Li substituting for Ag in SrAu2Ag2 (space group I4/mmm) (1 in 10) was studied in PBEsol, where its electronic DOS in a window of about ±0.4 eV centered on the Fermi energy equals 0.338 states/eV per atom.
V(P)× (site 6 of 7) in Al₆BP₇ (space group R3m) (supercell size: 42 atoms, reference: pure elements) was studied in r²SCAN, where its defect formation energy equals 4.4 eV.
Within HSE06, TiIrCoAl (space group P4mm) is found to have an electronic DOS in a window of about ±0.4 eV centered on the Fermi energy of 0.365 states/eV per atom.
V (space group Im-3m) was studied in MN15-L, where its electronic DOS in a window of about ±0.4 eV centered on the Fermi energy equals 1.547 states/eV per atom.
CaNiGa6 (space group P4/mmm) was studied in LDA, where its electronic DOS in a window of about ±0.4 eV centered on the Fermi energy equals 0.278 states/eV per atom.
FePt₂Ni₂ (space group R3m) was studied in r²SCAN, where its total magnetic moment per atom equals 1.0 μB per atom.
Within r²SCAN, Hf₂Ga₂Al (space group Fdd2) is found to have a cell length a of 9.340 Å, a unit-cell parameter b of 13.91 Å, a cell parameter along the c axis of 5.379 Å, a D_calc of 9.950 g/cm³, a mean distance to the closest neighbouring atom of 2.637 Å and a shortest interatomic distance of 2.528 Å.
PdAu₂(11-20) surface (space group R-3m) (slab thickness = 7.1 Å) was studied in PBEsol, where its E_surf equals 1.5 J m⁻².
Within EAM (force field), Mg₈Ni₅PdCu₂ (space group P2/m) (remark: doubtful: this method may have relaxed the cell to another structure than the given one) is found to have an excess enthalpy over a mechanical mixture of R-3m Mg₄Pd₃Cu and R-3m Mg₄Ni₃Cu of 0.598 meV/atom.
The (010) surface of Rb2CuTaSe4 (space group Fddd) (6.9 Å film) was studied in r²SCAN, where its calculated direct gap Eg,dir equals 2.328 eV.
Within HISS, Pt₅Cu₂Ga(100) surface (space group Pbam) (slab thickness = 13.4 Å) (remark: doubtful: it includes the strain energy of another functional's geometry) is found to have an E_surf of 2.0 J m⁻².
In(Zr) (site 1 of 2) in HfZr₂TiSe₈ (space group P3m1) (1 out of 8) was studied in optB86b-vdW (remark: doubtful: it includes the strain energy of another functional's geometry), where its energy of substitution equals 3.7 eV.
Within PET-OMat-S (machine-learned potential), Y₃Ru₂Ni (space group P4/mmm) is found to have an average volume per atom of 20 Å³/atom.
EuPt₄In (space group F-43m) was studied in TASK, where its electronic DOS in a window of about ±0.4 eV centered on the Fermi energy equals 1.379 states/eV per atom, its DOS spin polarization near EF equals 77.43 % and its max. atomic spin moment ms equals 6.428 μB.
Within r²SCAN, V(Cu)× (next to 6 Au, 4 Cu and 2 Pt) in PtAu₂Cu₃ (space group C2/m) (supercell of 36 atoms) is found to have an electronic DOS in a window of about ±0.4 eV centered on the Fermi energy of 0.303 states/eV per atom.
Within r²SCAN, Y₉ZnGa₂ (space group Cmmm) is found to have a D_calc of 4.899 g/cm³, a mean distance to the closest neighbouring atom of 3.187 Å, a cell length a of 5.025 Å, a unit-cell parameter b of 15.08 Å, a cell parameter along the c axis of 8.993 Å and a mean nearest-neighbour (NN) distance of zinc for a coordination number of 8 of 3.091 Å.
K(Y) (15-fold site) in Mn5Si3-type Y₅Si₃ (1 out of 20) was studied in r2SCAN+SOC, where its energy of substitution equals 2.7 eV.
As measured, Mo2Se3Te (alloy, P63/mmc) has an optical gap of 1.42 eV (1 layer, photoluminescence peak). Mo2Se3Te (space group P-1) was studied in OFR2, where its calculated bandgap equals 0.0 eV.
Within r²SCAN, Y₅AgIn₄ (space group P4/mmm) is found to have a cell length a of 3.600 Å and a cell parameter along the c axis of 20.04 Å.
Within HSE06+D3(BJ), Se(Ga)× (site 4 of 4) in ordered GaSe₀.₇₅S₀.₂₅ (space group C2/m) (supercell of 32 atoms) (remark: doubtful) is found to have a calculated max. energy gap near EF of 0.878 eV.
Ca₂GaGeAs(010) surface (space group P2₁/m) (slab thickness = 4.1 Å) was studied in r2SCAN+D3(BJ) (remark: doubtful: it includes the strain energy of another functional's geometry), where its E_surf equals 0.8 J m⁻².
TiNbCo₆ (space group Fm-3m) was studied in r²SCAN, where its cell length a equals 7.145 Å.
Within r²SCAN, Ti(Ta) (site 3 of 3) in Ta₅NbN₃ (space group R3) (1 out of 20) is found to have an energy of substitution of -1.1 eV.
Within PBEsol, Nb₅Mo₄(100) surface (space group I4/mmm) (slab thickness = 14.4 Å) is found to have an E_surf of 3.6 J m⁻².
Within PBEsol, UCuC₂(100) surface (space group P4/nmm) (slab thickness = 3.5 Å) is found to have an E_vac − EF of 3.2 eV.
In the lab, LiNbO3 (R3c) shows a band gap of 4.0 eV (approximate). Within GW (G₀W₀@HSE06), ferroelectric LiNbO3 (space group R3c) is found to have a calculated max. energy gap near EF of 5.704 eV and a calculated energy of the lowest unoccupied state relative to the highest occupied state of 5.704 eV.
Within PBEsol, Sn(Al) in Pu₃Al (space group P4mm) (1 out of 8) is found to have a cell length a of 4.558 Å, a cell parameter along the c axis of 3.828 Å, a mean distance between the dopant and its 14 nearest neighbours of 3.242 Å and a volumetric strain based on volume per atom of 1.828 %.
Within HSE06, MgBeSe₂(110) surface (space group I-42d) (slab thickness = 8.0 Å) is found to have an electron affinity of 2.7 eV.
Within OFR2, ScHf₄Zn₅(101) surface (space group P4/mmm) (slab thickness = 9.6 Å) is found to have an electronic DOS in a window of about ±0.2 eV centered on the Fermi energy of 0.928 states/eV per atom.
As(Fe) in full-Heusler FeCo₂Ge (1 out of 8) was studied in PBEsol+DMFT, where its largest paramagnetic-state d-shell local moment at long times equals 2.573 μB and its max. instantaneous d moment equals 2.758 μB.
Ni(Pt) (site 3 of 5) in Pt₇Cu₅ (space group C2) (1 out of 21) was studied in r2SCAN+rVV10 (remark: doubtful: it includes the strain energy of another functional's geometry), where its energy of substitution equals 0.2 eV.
Within PBEsol, the (010) surface of Y2IrNi (space group P21/m) (4.1 Å film) is found to have an E_vac − EF of 3.3 eV.